Simulation summary

## L11 CuNi
DFT-PBEsol results
lattice constant a: 2.476 Å
lattice constant c: 12.24 Å
density: 9.374 g/cm³
mean distance to the nearest neighbour: 2.476 Å

## Hf₄Co₄Si₇ (space group I4/mmm), under biaxial strain of -1% in the (001) plane
DFT-PBE results
lattice constant a: 12.73 Å
lattice constant c: 5.069 Å
density: 9.274 g/cm³
mean distance to the nearest neighbour: 2.453 Å
shortest distance from Si to its first shell of neighbours: 2.342 Å
longest distance from Si to its first shell of neighbours: 2.795 Å
lab value: unstrained Hf4Co4Si7 (Co4Zr4Ge7 type, I4/mmm): a = 12.73, c = 5.02 Å

## WSiC₂ (space group P3m1), under biaxial strain of -0.75% in the (0001) plane
DFT-PBEsol results
lattice constant a: 3.066 Å
lattice constant c: 22.27 Å
density: 8.647 g/cm³
mean distance to the nearest neighbour: 1.926 Å
shortest distance from W to its first shell of neighbours: 1.973 Å
longest distance from W to its first shell of neighbours: 2.104 Å

## In6GaAlN8 (space group P3m1)
DFT (LDA) results
lattice constant a: 6.809 Å
lattice constant c: 5.526 Å
density: 6.718 g/cm³
mean distance to the nearest neighbour: 1.991 Å
shortest distance from Al to its first shell of neighbours: 1.876 Å
longest distance from Al to its first shell of neighbours: 1.908 Å

## cristobalite-type boron arsenate (space group I-4)
DFT-PBE results
lattice constant a: 4.588 Å
lattice constant c: 6.873 Å
density: 3.438 g/cm³
mean distance to the nearest neighbour: 1.521 Å
shortest distance from O to its first shell of neighbours: 1.481 Å
longest distance from O to its first shell of neighbours: 1.481 Å
lab value: a = 4.468, c = 6.81 Å (H0_7), density = 3.64 g/cm³ (tetragonal, 298 K)

## Ce3ZrO8 (space group C2/m), -0.75% biaxial strain in the (100) plane
DFT-PBEsol results
lattice constant a: 12.53 Å
lattice constant b: 3.744 Å
lattice constant c: 6.463 Å
density: 7.111 g/cm³
mean distance to the nearest neighbour: 2.255 Å
shortest distance from O to its first shell of neighbours: 2.192 Å

## hexagonal Ge2Sb2Te5 (space group P-3m1)
rVV10 results
lattice constant a: 4.349 Å
lattice constant c: 17.38 Å
density: 5.990 g/cm³
mean distance to the nearest neighbour: 3.043 Å
shortest distance from Te to its first shell of neighbours: 3.035 Å
longest distance from Te to its first shell of neighbours: 3.251 Å
lab value: a = 4.225, c = 17.239 Å (hexagonal), density = 6.35 g/cm³ (trigonal, single crystal, X-ray density)

## SiGe5N8 (space group I-4), -2% biaxial strain in the (001) plane
DFT-PBE results
lattice constant a: 6.694 Å
lattice constant c: 6.917 Å
density: 5.393 g/cm³
mean distance to the nearest neighbour: 1.811 Å
shortest distance from Ge to its first shell of neighbours: 1.838 Å
longest distance from Ge to its first shell of neighbours: 1.870 Å

## Ni₄Pd (space group R-3m), NM calculation
DFT-PBEsol results
lattice constant a: 2.546 Å
density: 9.997 g/cm³
mean distance to the nearest neighbour: 2.445 Å

## Nb₄AsP₃ (space group Pmm2), -0.75% [010] uniaxial strain
DFT-PBEsol results
lattice constant a: 3.346 Å
lattice constant b: 3.332 Å
lattice constant c: 11.40 Å
density: 7.045 g/cm³
mean distance to the nearest neighbour: 2.526 Å
shortest distance from P to its first shell of neighbours: 2.512 Å

## Co₇Fe₆V₂Ta₁₁ (space group R-3m)
DFT-PBE results
lattice constant a: 4.868 Å
lattice constant c: 52.92 Å

## MoReSe4 (space group P-6m2), at 3 GPa
PBE+D3(BJ) results
lattice constant a: 3.214 Å
lattice constant c: 12.35 Å
density: 8.991 g/cm³
mean distance to the nearest neighbour: 2.515 Å
shortest distance from Re to its first shell of neighbours: 2.519 Å
longest distance from Re to its first shell of neighbours: 2.519 Å

## Ag₃SbAs₂Cl₂ (space group Fmm2), P = 3 GPa
DFT-PBEsol results
lattice constant a: 9.489 Å
lattice constant b: 10.47 Å
lattice constant c: 6.304 Å
density: 7.067 g/cm³
mean distance to the nearest neighbour: 2.618 Å
mean distance from the Ag site to its first shell of neighbours: 2.810 Å

## rock-salt scandium nitride
DFT-PBE results
lattice constant a: 4.518 Å
density: 4.247 g/cm³
mean distance to the nearest neighbour: 2.259 Å
shortest distance from Sc to another atom: 2.259 Å
lab value: a = 4.5 Å (rock salt), density = 4.21 g/cm³ (B1)

## Pt₆Si₅ (space group P2₁/m), -3% [010] uniaxial strain
DFT-r2SCAN results
lattice constant a: 6.270 Å
lattice constant b: 3.423 Å
lattice constant c: 15.57 Å
density: 13.05 g/cm³
mean distance to the nearest neighbour: 2.396 Å
shortest distance from Pt to its first shell of neighbours: 2.339 Å
lab value: unstrained Pt6Si5 (P21/m): density = 13.373 g/cm³ (X-ray)

## SnSiO4 (space group Ima2)
DFT-PBEsol results
lattice constant a: 5.538 Å
lattice constant b: 9.441 Å
lattice constant c: 10.81 Å
density: 2.478 g/cm³
mean distance to the nearest neighbour: 1.722 Å